DFT results

Q: What does DFT-PBEsol give for ordered In₀.₅Ga₀.₅As [P3m1, trigonal] (in the unit cell of InGaSb₂)?
A: The wavenumber of the lowest-lying optical phonon at the Brillouin zone centre (negative if imaginary) is 53.05 cm⁻¹.

Task: estimate the MACE-MPA-0 (machine-learned potential) result for a 2D form of lead monoselenide (PbSe) (under an in-plane biaxial strain of -2%) (remark: without LO-TO splitting).
Answer: highest optical phonon frequency at Γ 146 cm⁻¹

In the lab, AlSb (F-43m) shows a volume of 28.86 Å³/atom (diffraction).
Task: estimate the PET-OMat-S (machine-learned potential) result for aluminium antimonide (AlSb) [Cmcm, orthorhombic].
Answer: cell volume per atom 24.7 Å^3/atom

Q: What does DFT-PBE give for NiCo₄Y [P-6m2, hexagonal] (sheared by +6.75% between the [11-20] and [0001] axes)?
A: The mean nearest-neighbor separation is 2.447 Å, the shortest bond length from Y to its first coordination sphere is 2.821 Å and the maximum first-shell bond length around yttrium is 3.253 Å.

Task: estimate the MACE-MPA-0+D3(BJ) (machine-learned potential) result for ordered Mg₀.₅Zn₀.₅O [P3m1, trigonal].
Answer: structural energy difference relative to the R3m form -17.18 meV per atom

Q: What does DFT-PBE give for Hf₂ScKO₆ [Amm2, orthorhombic] (remark: doubtful)?
A: The electron effective mass m* is 2.11 m_0.

Task: estimate the DFT-PBE result for InPd [Pm-3m, cubic] (remark: without LO-TO splitting).
Answer: highest optical phonon frequency at Γ 131 cm⁻¹

Q: What does DFT-PBEsol give for a sheet of MoS2 (+3% uniaxial strain along a shortest lattice vector, other dimensions held)?
A: The CBM depth below vacuum is 4.33 eV.

Measurements on Cs2MnTe2 (Ibam) find a = 7.963, b = 15.198, c = 7.139 Å (crystal structure determination, on the paper's own axes).
Q: What does DFT (r2SCAN) give for Cs2MnTe2 [Ibam]?
A: The lattice parameter a is 7.997 Å, the lattice parameter b is 15.43 Å, the unit-cell parameter c is 7.269 Å, the crystallographic density D_x is 4.265 g/cm^3 and the mean nearest-neighbor separation is 3.225 Å.

Q: What does DFT (LDA) give for BiSb3Se6 [R3m] (-1.5% biaxial strain in the (0001) plane)?
A: The elastic strain energy is 3.848 meV per atom and the mean in-plane stress σ_∥ (positive = tensile) is -1.580 GPa.

Task: estimate the DFT-PBEsol result for ordered AlAs₀.₅Sb₀.₅ [P-4m2, tetragonal] ((001) plane strained biaxially by +1%).
Answer: wavenumber of the lowest-lying optical phonon at the Brillouin zone centre (negative if imaginary) 75.39 cm⁻¹

Q: What does DFT (LDA) give for ordered Zr₀.₅Ti₀.₅SnS₄ [P2/m, monoclinic] ((001) in-plane biaxial strain of +1.6%, no out-of-plane cell relaxation)?
A: The electronic density of states near the Fermi level (within about 0.4 eV) is 0.215 states/eV per atom.

When unstrained CuAl0.5Ga0.5O2 (alloy, R-3m) is measured, the band gap is 2.84 eV (optical absorption).
Q: What does DFT (LDA) give for ordered CuAl₀.₅Ga₀.₅O₂ [Imm2, orthorhombic] ((001) plane strained biaxially by -0.5%)?
A: The calculated VBM–CBM gap is 1.41 eV.

Q: What does PET-OMat-S (machine-learned potential) give for ordered Sc₀.₅In₀.₂₅Al₀.₂₅N [R-3m, rhombohedral] (+1% [0001] uniaxial strain)?
A: The cell volume per atom is 11.2 Å^3/atom.

Task: estimate the DFT-PBEsol result for a 2D form of cadmium dibromide (CdBr₂) (in the unit cell of CdCl₂) (remark: without LO-TO splitting).
Answer: highest optical phonon frequency at Γ 197 cm⁻¹

In experiments on CdTe (F-43m), the volume is 34.01 Å³/atom (diffraction).
Q: What does PET-OMAD-S (machine-learned potential) give for wurtzite cadmium(II) telluride [P6₃mc, hexagonal]?
A: The cell volume per atom is 34.3 Å^3/atom.

Task: estimate the DFT-PBE result for Zn₄BaSi₃ [P4/mmm, tetragonal].
Answer: bulk modulus 65 GPa

Q: What does PBE+U give for Sn₆EuNa₃K [P6₃/mmc, hexagonal]?
A: The cell volume per atom is 31.6 Å^3/atom.

Task: estimate the PBE+D3(BJ) result for MoTaSSe₃ [P3m1, trigonal] ((0001) plane strained biaxially by -1%).
Answer: lattice parameter a 3.288 Å, unit-cell parameter c 12.51 Å, crystallographic density D_x 7.738 g/cm^3, mean nearest-neighbor separation 2.511 Å, shortest bond length from Ta to its first coordination sphere 2.451 Å and maximum first-shell bond length around tantalum 2.581 Å

In the lab, SnO2 (tetragonal, P42/mnm) shows a formation enthalpy of -580.7 kJ/mol, or -2.006 eV/atom (298 K).
Task: estimate the DFT-PBEsol result for anatase-type SnO2 [I41/amd].
Answer: formation energy per atom -1.70 eV per atom

Q: What does PBE+D3(BJ) give for LaSbN₂I₂ [Pmm2, orthorhombic] (pressure: 4 GPa)?
A: The lattice parameter a is 3.785 Å, the lattice parameter b is 4.086 Å, the unit-cell parameter c is 9.385 Å, the crystallographic density D_x is 6.206 g/cm^3 and the mean nearest-neighbor separation is 2.469 Å.

Q: What does vdW-DF2 give for NiPtSi [P3m1, trigonal]?
A: The electronic density of states near the Fermi level (within about 0.2 eV) is 0.387 states/eV per atom.

Q: What does PBE0 give for HfGe₃O₈ [P-42m, tetragonal] (in the unit cell of HfSn₃O₈)?
A: The calculated VBM–CBM gap is 2.09 eV.

Task: estimate the DFT (LDA) result for SnMnIn₂Te₄ [I-42m, tetragonal].
Answer: net magnetic moment μ 0.00 Bohr magnetons per atom